DFT results

DFT (LDA) predicts that Cs2AgAlBr6 (Fm-3m) has a calculated energy band gap of 0.90 eV.

AM05 predicts that KLiSnN2 (P-4m2) has a hole effective mass mh* harmonically averaged over directions of 1.913 m_e.

PET-OMat-S (machine-learned potential) gives Zn3As2 (Pn-3m) (external pressure of 4 GPa) a cell volume per atom of 19.9 Å^3/atom. Measurements on Zn3As2 (Pn-3m) at ambient pressure find a volume of 19.61 Å³/atom (diffraction).

DFT-PBEsol gives CuNi4GaSe8 (F-43m) (-0.75% biaxial strain parallel to (110)) a N(E) within ~0.4 eV of EF of 0.580 states/eV per atom and an E_strained − E_unstrained of 1.037 meV atom⁻¹.

HSE06@PBE gives Al4S3Se3 (P2/m) (-1.5% uniaxial strain along [100]) a calculated energy band gap of 1.28 eV.

PBEsol+D3(BJ) gives anti-CdCl2-type Cs2O (R-3m) (+2.4% biaxial strain in the (0001) plane) a calculated energy band gap of 1.34 eV. Experimentally, unstrained Cs2O (R-3m) has a band gap of 2.0 eV (approximate).

MACE-MPA-0 (machine-learned potential) gives Cd3Ga2SnO8 (Cm) (+1% biaxial strain parallel to (100)) an E_strained − E_unstrained of 1.502 meV atom⁻¹ and a mean in-plane stress (negative in compression) of 1.767 GPa.

MACE-MPA-0+D3(BJ) (machine-learned potential) predicts that Na2ZnSiO4 (C2221) has a shear modulus (VRH average) of 20.37 GPa and a Young's modulus E in the Hill approximation of 55.87 GPa.

DFT-PBEsol gives PbLaV2O5 (P4/mmm) a cell volume per atom of 12.5 Å^3/atom.

DFT-PBE predicts that Mg3CdZn4O8 (Pm) (at 6 GPa) has a cell volume per atom of 12.2 Å^3/atom.

DFT (LDA) gives NiSe (F-43m) a N(E) within ~0.2 eV of EF of 0.941 states/eV per atom, an average vF of 5.585 10⁵ m/s, a shear modulus (VRH average) of 12.74 GPa, a Young's modulus E in the Hill approximation of 36.85 GPa, a second-order elastic constant C11 of 126.1 GPa and a second-order elastic constant C12 of 110.1 GPa.

DFT-PBE predicts that K4ZnBiAs (R3m) (remark: without LO-TO splitting) has a top zone-centre optical mode of 286 cm⁻¹.